Computed values

Task: estimate the r2SCAN meta-GGA result for an isolated sheet of Hf2S2SeTe [Pm] (2 layers thick).
Answer: valence band maximum below the vacuum level 5.19 eV

As measured, GeSe (orthorhombic layered, Pnma) has an ionisation energy of 5.48 eV (XPS).
Q: What does DFT-LDA give for an isolated sheet of orthorhombic GeSe (2 layers thick)?
A: The valence band maximum below the vacuum level is 4.78 eV.

Q: What does HSE06@PBE give for the (11-20) surface of Ga3P2As [P3m1] (5.8 Å thick)?
A: The valence band maximum below the vacuum level is 5.63 eV.

When the (110) surface of InP (F-43m) is measured, the ionisation energy is 5.69 eV ((110) face, photothreshold).
Q: What does HSE06@PBE give for the (110) surface of InP (8.3 Å thick)?
A: The valence band maximum below the vacuum level is 5.62 eV.

Q: What does r2SCAN meta-GGA give for the (11-20) surface of ordered CdS0.8Se0.2 [R3m] (8.3 Å thick)?
A: The valence band maximum below the vacuum level is 6.19 eV.

Task: estimate the DFT (PBE) result for the (100) surface of HfSnO4 [Cmmm] (13.7 Å film).
Answer: valence band maximum below the vacuum level 7.48 eV

Q: What does r2SCAN+D3(BJ) give for an isolated sheet of WSTe (remark: doubtful)?
A: The valence band maximum below the vacuum level is 5.89 eV.

Q: What does r2SCAN+D3(BJ) give for the (010) surface of Ga3PAsSb [Cm] (6.2 Å thick)?
A: The valence band maximum below the vacuum level is 5.19 eV.